Simulation summary

Experimentally, NaCl (Fm-3m) has a band gap of 8.6 eV (298 K). When rock-salt NaCl in Fm-3m (on the r2SCAN structure) is calculated with G0W0 from PBE, the computed electronic band gap is 8.19 eV.

When K2Au2SnS4 (P-1) is measured, the band gap is 2.75 eV (triclinic). We ran r2SCAN+D4 on K$_{2}$Au$_{2}$SnS$_{4}$ in P$\bar{1}$ and found that its computed electronic band gap is 2.05 eV.

We ran PBEsol-1/2 on Ba$_{3}$Bi$_{2}$TeO$_{9}$ in P$\bar{3}$c1 (on the r2SCAN structure) and found that its computed electronic band gap is 3.33 eV.

Experiment gives Ag2MoO4 (Fd-3m) an optical gap of 3.38 eV (the highest of five samples, the lowest being 3.30 eV, at an unstated temperature, by diffuse reflectance, on a powder). When spinel Ag$_{2}$MoO$_{4}$ is calculated with HSE06, the computed electronic band gap is 3.65 eV.

Measurements on Cu3VS4 (P-43m) find a band gap of 1.3 eV (infrared absorption edge). When sulvanite Cu3VS4 in P-43m is calculated with vdW-DF3-opt2, the computed electronic band gap is 1.03 eV.

Experiment gives Na2Ga2GeS6 (Fdd2) a band gap of 3.29 eV (orthorhombic). We ran rVV10 on Na$_{2}$Ga$_{2}$GeS$_{6}$ in Fdd2 and found that its computed electronic band gap is 2.27 eV.

We ran r2SCAN+D4 on green phase BaDy$_{2}$CuO$_{5}$ (remark: 4f levels left out) and found that its computed electronic band gap is 1.59 eV.

Experiment gives LiBaF3 (Pm-3m) a band gap of 9.8 eV. We ran HSE06 on LiBaF$_{3}$ in Pm$\bar{3}$m and found that its computed electronic band gap is 8.73 eV.